Simulation summary

Al6P5N (P31m, trigonal), neutral vacancy on the Al sublattice (V_Al) (site 1 of 3), 36-atom cell, from the pure elements
functional: r2SCAN
ΔEf: 5.50 eV

(100) theta-Al2O3 surface (C2/m, monoclinic), 11.5 Å film
functional: revPBE+D3(BJ)
valence band maximum below the vacuum level: 6.96 eV

wurtzite CdSe, neutral O in an interstitial position (O_i), 36-atom cell, Se-rich
functional: PBEsol
ΔEf: 0.10 eV

SnSi2Ge (P3m1)
functional: r2SCAN
ΔHf: 0.13 eV atom⁻¹

AlIn6P2As5 (Cm, monoclinic), Pb atom occupying an In lattice site (Pb_In) (site 1 of 6), 8.33% Pb
functional: PBEsol
lattice parameter a: 18.49 Å
lattice parameter b: 4.241 Å
c: 10.40 Å
average of the 4 shortest interatomic distances from the doping site: 2.746 Å
ΔV_atom/V_atom: 1.675 %

SiGe (Cm, monoclinic), neutral Si antisite on the Ge site (Si_Ge) (site 4 of 6), 36-atom cell, Si-rich
functional: PBEsol
ΔEf: 0.01 eV

In3Ga2As3Sb2 (Cm), neutral Sb vacancy (next to 4 In), 30-atom cell, from the pure elements
functional: r2SCAN
ΔEf: 1.64 eV

(010) Nb2AsP surface (Cm, monoclinic), 5.1 Å film
functional: PET-OMat-S (machine-learned potential)
surface energy per unit area: 2.33 J m-2

GaAlInScO6 (R3, rhombohedral)
functional: revTPSS
remark: doubtful: it includes the strain energy of another functional's geometry
ΔE_mix vs. R3 ScInAl2O6 and R3 ScInGa2O6: 2.311 meV per atom

Bi2Sb2STe3Se2 (Pm, monoclinic)
functional: PET-OMAD-S+D3(BJ) (machine-learned potential)
bulk modulus B0: 39 GPa

Na2Ag3Cl5 (C2/m)
functional: PBE+D3
remark: doubtful
hole effective mass (harmonic mean over directions): 1.171 m_e

hafnium zirconium sulfide (HfZrS4) (P21/c, monoclinic), (010) surface plane, 12.5 Å film
functional: HSE06@PBE
calculated Eg^dir: 1.937 eV

Pb2SSe (P4mm), (110) surface, 18.4 Å film
functional: PBE
calculated bandgap: 1.01 eV
measured: bulk PbS0.5Se0.5 (alloy, Fm-3m): band gap = 0.33 eV (300 K)

wurtzite CdS (P63mc), neutral S vacancy, 36-atom cell
functional: r²SCANh
calculated maximum bandgap in the neighbourhood of the Fermi energy: 2.862 eV
calculated electronic gap between occupied and empty levels: 2.862 eV
measured: undoped CdS (P63mc): band gap = 2.42 eV

(010) GeSi2C2Sn surface (Cm, monoclinic), 6.9 Å film
functional: r2SCAN
valence band maximum below the vacuum level: 4.90 eV

hexagonal GeSb2Te4 (R-3m, rhombohedral)
functional: PBE
lattice parameter a: 4.324 Å
c: 39.44 Å
measured: a = 4.252, c = 41.13 Å (21-layer polytype, powder, X-ray diffraction)